DFT results

## BaSi₂ (#191), +1% uniaxial strain along [11-20]
GGA-PBEsol results
electronic density of states near the Fermi level (within about 0.2 eV): 0.579 states/eV per atom
mean Fermi velocity ⟨vF⟩: 5.487 10⁵ m/s
E_strained − E_unstrained: 0.220 meV/atom
σ_uniaxial (tensile > 0): 0.276 GPa

## YIn2S3 (P-3m1)
HSE results
calculated E_gap: 0.00 eV

## TeS₂ (#166), +2.4% uniaxial strain along [11-20]
PET-OMat-S+D3(BJ) (machine-learned potential) results
E_strained − E_unstrained: 2.790 meV/atom
σ_uniaxial (tensile > 0): 1.504 GPa

## Bi3Sb3WO12 (R3)
r²SCAN results
formation energy: -1.55 eV/atom

## Sr₃Sb₂O₈ (#166)
HISS+SOC results
cell volume per atom: 15.6 A^3/atom

## CuZrGe (#129)
r2SCAN+SOC results
electronic density of states near the Fermi level (within about 0.2 eV): 0.371 states/eV per atom

## CdHgZn2S4 (P-42m)
CAM-B3LYP results
calculated lowest direct band-gap energy E_dir: 4.591 eV

## AlCuNiTi (#216)
PET-OMAD-S (machine-learned potential) results
bulk modulus: 149 GPa

## RuPb2 (I4/mcm), at 1.5 GPa
OFR2 results
cell volume per atom: 21.1 A^3/atom

## Os₃Sc₃Ge₂Si (#189)
GGA-PBEsol results
electronic density of states near the Fermi level (within about 0.2 eV): 0.232 states/eV per atom
shear modulus (VRH average): 114.2 GPa
Young's modulus E in the Hill approximation: 284.3 GPa
C11: 356.1 GPa
C12: 120.2 GPa
C13: 127.3 GPa

## Ba4Zn2AsP3 (Cm)
PET-MAD-S 1.6+D3(BJ) (machine-learned potential) results
cell volume per atom: 28.2 A^3/atom

## TiSiO₄ (#88)
PBEsol+DMFT results
max. long-lived d moment (PM state): 0.060 Bohr magnetons
max. d-shell μ_inst: 1.156 Bohr magnetons

## Ru₂SrSiP (#107)
r²SCAN results
formation energy: -0.90 eV/atom

## CuInMg (#129)
rVV10 results
remark: doubtful
electronic density of states near the Fermi level (within about 0.2 eV): 0.343 states/eV per atom

## InSr₃O (#221), on the lattice of Ba3InO
WC results
electronic density of states near the Fermi level (within about 0.2 eV): 0.867 states/eV per atom

## MgGeN₂ (#156)
LDA results
shear modulus (VRH average): 75.73 GPa
Young's modulus E in the Hill approximation: 194.1 GPa
C11: 269.2 GPa
C12: 104.1 GPa
C13: 73.13 GPa

## Zr2CuB2 (Cmmm)
GGA-PBEsol results
electronic density of states near the Fermi level (within about 0.2 eV): 0.486 states/eV per atom
shear modulus (VRH average): 94.83 GPa
Young's modulus E in the Hill approximation: 239.8 GPa
Drude plasma energy ħω_p averaged over directions: 4.172 eV
ρ0λ averaged over transport directions: 13.04 10⁻¹⁶ Ω m²
Hill-averaged Poisson ratio: 0.264

## WMoPt4 (P4/mmm)
HSE results
electronic density of states near the Fermi level (within about 0.2 eV): 0.547 states/eV per atom
shear modulus (VRH average): 127.6 GPa
Young's modulus E in the Hill approximation: 333.1 GPa
C11: 542.6 GPa
C12: 105.1 GPa
C13: 206.8 GPa

## Ca3GaAsO3 (P63/mmc)
GGA-PBEsol results
remark: doubtful
orientationally averaged electronic relative permittivity εr,∞: 6.632
polarization-averaged long-wavelength refractive index: 2.575

## BaLaCoO4 (I4mm)
PBEsol+SOC results
electronic density of states near the Fermi level (within about 0.2 eV): 0.383 states/eV per atom
largest local spin magnetic moment μ_spin: 1.965 Bohr magnetons
largest magnitude of the atomic orbital moment μL: 0.069 Bohr magnetons

## BeSr₂N₂ (#139)
PET-OMat-S (machine-learned potential) results
cell volume per atom: 17.5 A^3/atom

## scheelite-type VLuO₄
r2SCANh results
calculated E_gap: 3.99 eV
measured: VLuO4 (I41/amd): band gap = 3.8 eV (single crystal)

## SnAl₂In (#225)
LDA results
cell volume per atom: 21.4 A^3/atom

## Al₂Fe₇ (#164), at 3 GPa
rev-vdW-DF2 results
magnetic moment: 1.62 μB/atom

## ZrSe₃ (#11), -2% uniaxial strain along [010]
HSE06+D3(BJ) results
calculated lowest direct band-gap energy E_dir: 0.859 eV
E_strained − E_unstrained: 3.979 meV/atom
σ_uniaxial (tensile > 0): -2.801 GPa

## Pt₅Mo (#10)
EAM (force field) results
cell volume per atom: 15.2 A^3/atom

## Ga₂PtV (#123)
HSE results
Debye temperature (elastic): 319.2 K

## BaCaAuAs (F-43m), on the lattice of BaCaAuSb
PBEsol0 results
calculated lowest direct band-gap energy E_dir: 1.693 eV

## Al₆CuGe₂ (#189)
r²SCAN results
electronic density of states near the Fermi level (within about 0.2 eV): 0.373 states/eV per atom

## high-temperature Ru₂Ge₃
r²SCAN results
cell volume per atom: 15.3 A^3/atom
measured: volume = 14.76 Å³/atom (diffraction)

## Sn₂ZrS₅Se (#156), -0.8% biaxial strain in the (0001) plane
HSE06+D3(BJ) results
calculated lowest direct band-gap energy E_dir: 1.758 eV
E_strained − E_unstrained: 1.523 meV/atom
mean in-plane stress σ∥ (positive = tensile): -1.407 GPa

## SnCdAsSb (#160), +1.5% uniaxial strain along [0001]
r²SCAN results
frequency of the lowest Γ-point optical mode (negative values denote imaginary frequencies): 39.17 cm⁻¹